DFT results

ideal beta-cristobalite GeO<sub>2</sub> / SevenNet-l3i5 (machine-learned potential) / cell volume per atom: 21 Å³/atom [measured: GeO2 (P42/mnm): volume 9.23 Å³/atom (diffraction)]
CoPt<sub>3</sub>Si<sub>4</sub> (space group Pm), strained +1.5% in shear between [010] and [001] / DFT-PBE / electronic density of states near the Fermi level (within about 0.2 eV): 0.289 states/eV per atom / strain energy per atom: 1.066 meV/atom / shear component of the stress tensor: 1.557 GPa
VNb<sub>2</sub>TaSe<sub>8</sub> (space group Cmmm) / DFT-HSE06 / calculated energy band gap: 0.0 eV
Nb3VS8 (space group Pmm2) / PBE+D3(BJ) / net spin moment: 0.2 μB per atom
Ga2AlN3 (space group Immm), -2% uniaxial strain along [100] / DFT (LDA) / strain energy per atom: 5.395 meV/atom / stress along the uniaxial loading direction (positive for tension): -9.927 GPa
Sn<sub>2</sub>SbS<sub>2</sub>I<sub>3</sub> (space group Cmcm), under biaxial strain of +3% in the (010) plane / rev-vdW-DF2 / strain energy per atom: 10.75 meV/atom / mean in-plane stress (negative in compression): 1.851 GPa
PbBr2 (space group P63mc) / rev-vdW-DF2 / lowest optical phonon frequency at Γ (imaginary shown as negative): 20.33 cm-1
Zn<sub>2</sub>HfO<sub>4</sub> (space group Fd-3m) / HSE06@PBE / calculated minimum direct band gap: 4.288 eV